MoPt3Ti4 in P4/mmm | PET-OMat-S (machine-learned potential) | elastic constant C44: 53.06 GPa | Poisson's ratio (Hill average): 0.374
Mo5Ta2 in I4/mmm | PBEsol+DMFT | largest lasting moment of a d shell in the paramagnet: 0.070 μB | largest instantaneous moment of a d shell: 1.751 μB | mass enhancement of the quasiparticles: 1.072
MnN3Sr3 in P63/m, antiferromagnetic order between adjacent (0001) planes | hybrid DFT (HSE06) | magnetic moment: 0.00 μB per atom
GeSi in I-4m2 | AM05 (remark: doubtful: it includes the strain energy of another functional's geometry) | formation energy: 0.23 eV per atom
Ru6PtNi2 in P-3m1, at 3 GPa | HISS | calculated band gap: 0.00 eV
Mn2CoPb in F-43m, on the lattice of Mn2CoGe | DFT (LDA) (remark: doubtful) | density of states within about 0.2 eV of the Fermi level: 1.267 states/eV per atom | mean Fermi velocity: 1.042 10⁵ m/s | spin polarisation near the Fermi level: 66.96 % | largest spin moment on one atom: 2.796 μB
Li6O6U in R-3m, ε_biax = +3% in the (0001) plane, all other strains zero | DFT (r2SCAN) | mean distance to the nearest neighbour: 1.996 Å | shortest distance from O to its first shell of neighbours: 1.987 Å | longest distance from O to its first shell of neighbours: 2.109 Å
CoSi2TiY2 in P-4m2 | DFT (r2SCAN) | formation energy: -0.68 eV per atom
C14H16Cl2N2O6 in P-1 | B1WC | calculated band gap: 2.55 eV
Sr2AlNbO6 in Fm-3m | hybrid DFT (HSE06) | volume: 11.7 Å³ per atom
Cl3Na in R-3m, uniaxially strained by -0.5% along [1-100] | hybrid DFT (HSE06) | electron effective mass: 0.73 electron masses
CO2-III in Cmce, uniaxially strained by -2.4% along [100] | PBEsol+D3 | volume: 13.2 Å³ per atom; vs observed: unstrained CO2 (Pa-3): volume 14.82 Å³/atom (150 K, diffraction)
Al2BaO6Sn in R-3 | MACE-MPA-0+D3(BJ) (machine-learned potential) | bulk modulus: 116 GPa
CoMo4Nb5 in P4/mmm | BEEF-vdW | reflectance at 589 nm: 60.81 % | refractive index at 589 nm: 3.172 | extinction coefficient at 589 nm: 3.869 | refractive index at 193 nm: 0.774 | extinction coefficient at 193 nm: 2.926
H8NC3Cl in P21/c, uniaxially strained by +1.2% along [010] | DFT (r2SCAN) | volume: 9.5 Å³ per atom; vs observed: unstrained H8NC3Cl (P21/c): volume 9.42 Å³/atom (296 K, diffraction)
ZnBi2O6 in Pnnm, on the lattice of NiBi2O6 | DFT (r2SCAN) | onset of strong absorption (10 per μm): 1.115 eV | reflectance at 589 nm: 26.72 % | refractive index at 589 nm: 2.443 | extinction coefficient at 589 nm: 1.217 | refractive index at 193 nm: 1.798 | extinction coefficient at 193 nm: 0.654